DFT results

Compound & Symmetry & Case & Functional & Remark & Result & observed \\
\hline
BiSbSeTe2 & R3m, rhombohedral & freestanding sheet, 3L & PBE & doubtful & ionization energy 4.41 eV & - \\
w-boron nitride & P6_3mc, hexagonal & - & PBE0@PBE & - & calculated electronic band gap 7.22 eV & BN (hexagonal, P63/mmc): band gap 5.95 eV (single crystal, direct, estimated from experiment) \\
NaC (sodium carbide) & I4_1/acd, tetragonal & (110) facet, 9.5-Å-thick slab & AM05 & - & CBM depth below vacuum 1.15 eV & - \\
Sr4Al3GaSi4H4 & P3m1, trigonal & - & PET-OMat-S (machine-learned potential) & - & modulus of rigidity (Hill average) 41.96 GPa; Young's modulus (Voigt–Reuss–Hill average) 98.79 GPa; c11 136.8 GPa; c12 34.05 GPa; c13 23.63 GPa; c33 60.73 GPa & - \\
C15 HfFe2 & - & neutral Hf-on-Fe antisite, hafnium-rich, 24 atoms/cell & PBE & - & formation enthalpy 0.85 eV & - \\
A15 Nb3Ir & - & - & r²SCAN & - & calculated electronic band gap 0.00 eV & band gap 0 eV (a metal, no gap) \\
SiGe & Pmma, orthorhombic & neutral Ge-on-Si antisite, biaxial ε∥ = +3% in (010) ({110} in cubic indices), 32 atoms/cell & LDA & - & calculated HOMO-LUMO gap 0.000 eV & - \\
gallium aluminum antimonide GaAl2Sb3 & I-4m2, tetragonal & Se-on-Sb substitution (next to 4 Al), substitution level 1/15 & PBE & doubtful: it includes the strain energy of another functional's geometry & energy of substitution -0.06 eV & - \\
strontiofluorite (strontium fluoride) & - & (111) facet, 6.6-Å-thick slab & LDA & - & calculated electronic band gap 6.31 eV & - \\
Ga5As4Sb & Cm, monoclinic & - & PET-MAD-S 1.6 (machine-learned potential) & - & average volume per atom 23.9 Å³/atom & - \\
In3NP2 (11-20) surface & P3m1, trigonal & 7.9-Å-thick slab & HSE06 & - & ionization energy 5.72 eV & - \\
zincblende cadmium oxide (110) surface & - & 10.9-Å-thick slab & HSE06 & - & calculated electronic band gap 1.51 eV & bulk CdO (phase not stated): optical gap 2.1 eV (table mostly from optical gaps) \\
MgO (magnesium oxide) & Fm-3m, cubic & (001) facet, 6.3-Å-thick slab & PBE0@PBE & - & ionization energy 6.88 eV & MgO (Fm-3m): ionisation energy 6.7 eV (MIES) \\
GaAlPSb (11-20) surface & P3m1, trigonal & 4.1-Å-thick slab & PET-MAD-S 1.6 (machine-learned potential) & - & E_surf 0.45 J m⁻² & - \\
wurtzite gallium phosphide (11-20) surface & P6_3mc, hexagonal & 7.7-Å-thick slab & PBEsol+D3(BJ) & - & calculated minimum direct energy gap 1.791 eV & GaP (P63mc): band gap 2.19 eV (nanostructure, film, 10 K, photoluminescence excitation) \\
Ge2HfSiN4O2 & P1, triclinic & - & PBEsol & - & me* 0.44 m_0 & - \\
rhombohedral bismuth (0001) surface & R-3m, rhombohedral & 15.5-Å-thick slab & PBEsol+SOC & doubtful: it includes the strain energy of another functional's geometry & E_surf 0.27 J m⁻² & Bi (phase not stated): mean surface energy 0.55 J/m² (523 K, approximate value) \\
zincblende cadmium telluride (110) surface & F-43m, cubic & 18.4-Å-thick slab & PBEsol & - & ionization energy 5.23 eV & ionisation energy 5.8 eV ((110) face) \\
Pt2Al9 & P21/c & (001) surface, 8.8 Å film & WC & - & mean density of states in a window of roughly ±0.2 eV centred on EF 0.352 states/eV per atom & - \\
magnesium zinc oxide MgZnO2 & R-3m, rhombohedral & - & HSE06 & - & calculated widest DOS gap near the Fermi level EF 4.416 eV; calculated HOMO-LUMO gap 4.416 eV & MgZnO2 (alloy, P63mc): band gap 4.5 eV (film) \\
Be-Mn-Co compound Be2MnCo & Fm-3m, cubic & Ni-on-Co substitution, substitution level 1/8 & PET-OMat-S (machine-learned potential) & - & energy of substitution -0.15 eV & - \\
hafnium titanium nitride HfTiN2 & P-6m2, hexagonal & neutral N monovacancy, 36-site supercell, all Δμ = 0 relative to the elemental phases & LDA & doubtful: it includes the strain energy of another functional's geometry & formation enthalpy 4.35 eV & - \\
SnSi2Ge3 & I-4m2, tetragonal & - & PET-OMat-S (machine-learned potential) & - & c44 48.20 GPa & - \\
cobalt nickel silicide CoNiSi2 & Pmm2, orthorhombic & (110) facet, 4.3-Å-thick slab & LDA & - & work function φ 5.12 eV & - \\